| formula | symmetry | system | functional | remark | result | lab value |
|---|---|---|---|---|---|---|
| Si₂GeC | P4̄m2 | - | LDA | - | density of states within about 0.4 eV of the Fermi level 0.212 states/eV per atom | - |
| cubic AlCs₃F₆(110) surface | - | 6.5 Å film | r2SCAN+rVV10 | - | electron affinity 0.91 eV | - |
| TaYBr₇Cl | P1 | - | PBE+D3(BJ) | doubtful | hole mass (harmonic mean over directions) 1.637 m_e | - |
| PtZrGe₂(010) surface | Pmn2₁ | 18.6 Å film | PBEsol | - | density of states within about 0.2 eV of the Fermi level 0.435 states/eV per atom | - |
| InS | P6₃/mmc | 2D sheet, 3 layers | r2SCAN+D3(BJ) | - | ionization potential 6.22 eV | - |
| Al₂CuRh(110) surface | P4/mmm | 6.3 Å film | PBEsol | - | mean distance to the nearest neighbour 2.541 Å; distance between the film's outermost nuclei 4.359 Å; shortest distance between two atoms 2.494 Å | - |
| Ru₂Mg₃(001) surface | P4₁32 | 7.0 Å film | LDA | doubtful: it includes the strain energy of another functional's geometry | surface energy 1.74 J/m² | - |
| Ge₃Si₆C(010) surface | Cm | 7.5 Å film | PBE | doubtful: it includes the strain energy of another functional's geometry | surface energy 1.25 J/m² | - |
| ZnMgSr₄N₄ | Cmmm | - | r2SCAN | - | hole mass (harmonic mean over directions) 0.770 m_e; energy of mixing from Sr2ZnN2 and Sr2MgN2 in the I4/mmm structure 6.698 meV/atom | - |
| MoSSe | P-3m1 | sheet, 4 layers | r2SCAN+rVV10 | - | computed smallest direct gap 1.712 eV | - |
| NaAs | P2₁2₁2₁ | - | PBEsol | - | computed smallest direct gap 0.638 eV | - |
| NiFeB₂(010) surface | P2₁/m | 6.0 Å film | PET-MAD-S 1.6 (machine-learned potential) | - | surface energy 3.05 J/m² | - |
| GaTe | R3m | - | PBE+D3(BJ) | - | volume 29.8 Å³ per atom | GaTe (C2/m): volume 29.94 Å³/atom (diffraction) |
| Zn3Al2SnO8 | Cm | Si substituting for Al (site 2 of 2), 1 in 4 | r2SCAN | - | lattice constant a 17.14 Å; lattice constant b 3.211 Å; lattice constant c 5.500 Å; mean distance from the doped site to its 5 nearest neighbours 1.755 Å; change in volume per atom 0.498 % | - |
| NbFeSe₄ | Cm | 2D sheet, 3 layers | r2SCAN+rVV10 | doubtful | density of states at the Fermi level 0.237 states/eV per atom | - |
| YLaO₃(112̄0) surface | P3m1 | 5.7 Å film | PBE0@PBE | - | ionization potential 5.41 eV | - |